DFT results

[PBE] ZrTi3N4 in C2/m, -0.75% uniaxial strain along [001]: calculated E_gap = 0.00 eV
[WC] zinc silicon nitride in P3m1, +1% uniaxial strain along [0001]: calculated E_gap = 0.66 eV
[LDA] ZrTiO4 in P21/m, at 3 GPa (remark: doubtful: the cell's symmetry or starting geometry may have kept it from a lower structure): calculated E_gap = 2.93 eV [observed: ZrTiO4 (alloy, Pbcn) at ambient pressure: band gap = 3.65 eV (diffuse reflectance at room temperature)]
[r2SCAN] cubic lead hafnium oxide: calculated E_gap = 2.88 eV [observed: PbHfO3 (perovskite, Pbam): band gap = 3.4 eV (optical measurement)]
[LDA] FeH4Rb in P4/mmm (remark: not the ground state): calculated E_gap = 0.00 eV
[vdW-DF-cx] Cd2HgS3 in I-4m2: calculated E_gap = 0.61 eV
[r2SCAN] PtS4Sn in P3m1: calculated E_gap = 0.95 eV
[GW (G0W0@PBE)] Al2AsP in Pmn21: calculated E_gap = 2.03 eV
[PBE+D3(BJ)] trigonal tellurium in P3221, -1.5% uniaxial strain along [1-100]: calculated E_gap = 0.00 eV [observed: unstrained Te (P3121): band gap = 0.32 eV (298 K)]
[PBEsol] Ba2O6SnTi in Pmm2: calculated E_gap = 2.16 eV
[r²SCAN+rVV10] HfS4Sn in P-3m1: calculated E_gap = 1.27 eV
[GW (G0W0@PBE)] Mo2S5Se3W2 in Cm, +6.75% shear strain between [001] and [010]: calculated E_gap = 1.22 eV
[HSE03] AsGaIn5P2Sb3 in Pm, +1.8% shear strain between [010] and [001] (remark: doubtful: the step to a band edge, which was taken from another method's bands, may not hold here): calculated E_gap = 0.00 eV
[r2SCAN] P2S3Ti3 in P-62m, -1.5% biaxial strain in the (0001) plane, other dimensions held: calculated E_gap = 0.00 eV
[PW91] high quartz (silicon(IV) oxide): calculated E_gap = 5.69 eV [observed: SiO2 (amorphous, fused silica): band gap = 8.9 eV]
[mBJ] AgO in P21/c, +0.8% biaxial strain in the (001) plane (remark: doubtful: the k-points may have missed a band edge, or a crossing of bands): calculated E_gap = 0.32 eV [observed: unstrained AgO (P21/c): band gap = 1.1 eV (upper end of a quoted experimental range)]